Simulation summary

Q: What does r2SCAN give for RuSi (No. 62)?
A: The Debye temperature from elastic constants is 532.1 K.

Task: estimate the PBEsol result for InGa2AlN2Sb2 (No. 6).
Answer: frequency of the lowest Γ-point optical mode (negative values denote imaginary frequencies) 36.13 1/cm

Task: estimate the TM result for La2N (No. 123) (in the La2O lattice).
Answer: electronic density of states near the Fermi level (within about 0.2 eV) 0.728 states/eV per atom and mean carrier speed at the Fermi energy 4.801 10⁵ m/s

Task: estimate the r2SCAN result for SrAg (No. 221) (in the SrMg lattice).
Answer: e-ph coupling constant 1.022 and mean free path of electrons at 300 K 2.935 nm

Q: What does TM give for In4NP2As (No. 160) (at 6 GPa)?
A: The electronic density of states near the Fermi level (within about 0.2 eV) is 0.080 states/eV per atom.

Q: What does HSE06 give for η-AuSn4 (No. 68) (-3% [100] uniaxial strain)?
A: The volume per atom is 25.1 A^3/atom.
Experimentally, unstrained AuSn4 (Aea2) has a volume of 24.84 Å³/atom (diffraction).

Q: What does MACE-MPA-0 (machine-learned potential) give for PdF3 (R-3c) (remark: without LO-TO splitting)?
A: The highest-frequency Γ mode without LO–TO splitting is 429 1/cm.

Task: estimate the LDA result for TiP (No. 225).
Answer: calculated band-gap energy 0.00 eV